Crystal  Space group  System  Method  Average volume per atom [Å³ per atom]  observed
In3P2As  Cm, monoclinic  ordered Cm structure with 39% unlike-atom pairs  PBEsol+D3  26.3  -
B2NSb  Cmm2  -  PBE+D3(BJ)  14.9  -
rock-salt NaBr  -  under biaxial strain of +2.4% in the (001) plane  PBE+D3(BJ)  26.8  unstrained NaBr (Fm-3m): volume = 26.64 Å³/atom (diffraction)
scandium oxide Sc2O3  Pbcn, orthorhombic  -  PBE  11.6  Sc2O3 (Ia-3): volume = 11.92 Å³/atom (diffraction)
SnSi4C5  I-4  -  MACE-MPA-0 (machine-learned potential)  11.5  -
Li6O2ClBr  P4/mmm, tetragonal  -  LDA  11.5  -
BaBiO2Cl  Cmcm, orthorhombic  -  LDA  20.4  -
clausthalite (PbSe)  -  uniaxial [111] strain of -1%  GFN1-xTB (tight binding)  25.9  unstrained PbSe (Fm-3m): volume = 28.71 Å³/atom (diffraction)
Sr-Ir-Cd compound SrIrCd4  Pmma, orthorhombic  under biaxial strain of -1.5% in the (001) plane  PBEsol  22.7  -
LiTiWO5  Amm2  +1.5% uniaxial strain along [001]  PBEsol  11.7  -
Gd-Pt-Hg-Mg compound GdPtHgMg  F-43m, cubic  -  PBEsol+U  20.5  -
Cd5HgS3Te3  P3m1, trigonal  -  r2SCAN  30.3  -
ordered InAs0.5Sb0.5  P-4m2, tetragonal  -  SCAN  31.2  -
niobium tungsten oxide Nb3WO8  Immm, orthorhombic  at 20 GPa  PBEsol  10.8  -
ordered CdS0.5Se0.5  P4/mmm, tetragonal  -  PBEsol+D3  20.9  -
ordered Al0.5Ga1.5O3  Cm, monoclinic  under biaxial strain of +1% in the (010) plane  GFN1-xTB (tight binding)  11.2  -
B4SbP3  P-43m, cubic  under biaxial strain of +3% in the (110) plane  GFN1-xTB (tight binding)  13.7  -
ilmenite-type ZnGeO3  R-3, rhombohedral  -  PBEsol  9.9  -
TiSi3O8  Fmm2, orthorhombic  -  r2SCAN  19.2  -
indium gallium aluminum nitride InGaAlN3  P3m1, trigonal  -  PBE  12.8  -
3R-WS2  -  under biaxial strain of -0.75% in the (0001) plane  PET-OMat-S+D3(BJ) (machine-learned potential)  17.4  unstrained WS2 (R3m): volume = 17.74 Å³/atom (diffraction)
InAlAsSb  Pm, monoclinic  -  PET-MAD-S 1.6 (machine-learned potential)  28.7  -
MgZnSe2  R3m  at 1.5 GPa  r2SCAN  23.8  -
hafnium niobium carbide HfNbC2  P-6m2, hexagonal  -  PBEsol  12.0  -